thortveitite-type Mn2P2O7 (C2/m): theory against experiment

Curie-Weiss temperature: expt.: -23 K (fit 195-770 K); -13 K (polycrystal, magnetic susceptibility) | calculated: r2SCAN+U -2.1 K
Static dielectric constant: expt.: 7.34 (ceramic, microwave frequency) | calculated: DFT-HSE06 9.46; r2SCAN+U, with HSE06's ε∞ 9.04; RPBE 18.6; PBE0 9.4; revPBE 16.3; DFT-PBEsol 11.6; r2SCAN, with HSE06's ε∞ 9.4; PBE+U 10.7; HSEsol 8.91; PBEsol+U 9.8; BLYP 15.9; DFT-PBE 13.2; r2SCAN+rVV10, with HSE06's ε∞ 9.16; DFT (LDA) 11
Néel temperature: expt.: 13 K | calculated: r2SCAN+U 12 K
Volume: expt.: 11.45 Å³/atom (diffraction) | calculated: DFT (LDA) 10.92 Å³/atom; HSEsol 11.24 Å³/atom; DFT-r2SCAN 11.46 Å³/atom; PBE0 11.55 Å³/atom; DFT-HSE06 11.56 Å³/atom; revPBE 12.16 Å³/atom; DFT-PBEsol 11.36 Å³/atom; r2SCAN+D4 11.36 Å³/atom; SevenNet-0 (machine-learned potential) 11.92 Å³/atom; RPBE 12.28 Å³/atom; r2SCANh 11.41 Å³/atom; DFT-PBE 11.81 Å³/atom; r2SCAN+U 11.53 Å³/atom; PET-OMat-S (machine-learned potential) 11.92 Å³/atom
Density: expt.: 3.71 g/cm³ (monoclinic, 298 K) | calculated: DFT-r2SCAN 3.74 g/cm³; r2SCAN+U 3.71 g/cm³; r2SCAN+U+rVV10 3.75 g/cm³; DFT-PBE 3.615 g/cm³; DFT (LDA) 3.867 g/cm³; r2SCAN+rVV10 3.78 g/cm³